Simulation summary

Calculations on Hf3V4O16 in P-1 (no spin) with r2SCAN+U yield an energy of formation of -2.9 eV per atom.
In the lab, MoO3 (Pnma) shows a volume of 12.69 Å³/atom (diffraction). With r2SCAN, we obtain for MoO3 in P2_12_12_1, No. 19 a volume of 14 Å³ per atom.
Calculations on Pt3In2Sb in C2/c with r2SCAN+rVV10 yield a net moment of 0.0 μB per atom.
As measured, Mg3Sb2 (P-3m1) has a volume of 26.18 Å³/atom (diffraction). Calculations on alpha-Mg3Sb2 with r2SCAN yield a volume of 26 Å³ per atom.
Calculations on VRhO4 in Imma, No. 74 with r2SCAN+U yield a shear modulus of 75 GPa and a Young's modulus of 195 GPa.
Calculations on Sc2HfO5 in C2/m with HSE06 yield a theoretical band gap of 5.4 eV.
With r2SCAN, we obtain for BeSiS3 in Pmna an energy of formation of -0.9 eV per atom.
Calculations on In4CaSrSb2As2 in P2_1/m, No. 11 with HSE06+D3 yield an energy of formation of -0.6 eV per atom.
Calculations on Sc12C5S7 in C2/m, No. 12 with r2SCAN yield a net moment of 0.0 μB per atom.
Calculations on an IrNb6Si(131) slab in Pmna, No. 53 with r2SCAN yield a surface energy of 2.5 J/m².
Calculations on CuLiCl4 in P2_1/c, No. 14 with r2SCAN+U+rVV10 yield a lattice thermal conductivity along a at 300 K by the Boltzmann equation in r2SCAN+U of 1.75 W/(m K), a lattice thermal conductivity along b at 300 K by the Boltzmann equation in r2SCAN+U of 1.93 W/(m K), a lattice thermal conductivity along c at 300 K by the Boltzmann equation in r2SCAN+U of 0.83 W/(m K), a share of the heat-carrying phonons' scattering that is by four-phonon collisions at 300 K by the Boltzmann equation in r2SCAN+U of 13.8 %, a free path beyond which half of the heat is carried at 300 K by the Boltzmann equation in r2SCAN+U of 7.5 nm and a mean lattice thermal conductivity with one isotope of each element at 300 K by the Boltzmann equation in r2SCAN+U of 1.44 W/(m K).
With r2SCAN, we obtain for Ba2In2O6 in Amm2, No. 38 a shear modulus of 46 GPa and a Young's modulus of 120 GPa.
With r2SCAN, we obtain for WIrB4 in P-6m2 a depth of absorption at 30.4 nm by TDDFT of 22.9 nm, a depth of absorption at 58.4 nm by TDDFT of 5.7 nm, a reflectance at 30.4 nm by TDDFT of 0.98 % and a reflectance at 58.4 nm by TDDFT of 45.9 %.
Experiment gives ZrBaO3 (Pm-3m) a shear modulus of 103 GPa and a Young's modulus of 243 GPa. With r2SCAN+rVV10, we obtain for cubic perovskite ZrBaO3 a shear modulus of 103 GPa and a Young's modulus of 256 GPa.
With HSE06, we obtain for Rb7Na3Er4IO3F21 in R3, No. 146 (remark: 4f levels left out) a theoretical least direct gap of 6.53 eV.
With HSE06 with spin-orbit coupling where it matters, at 300 K, we obtain for InZnNS in R3m, No. 160 (carriers: electrons) a density-of-states mass of the electrons in HSE06 of 0.15 mₑ.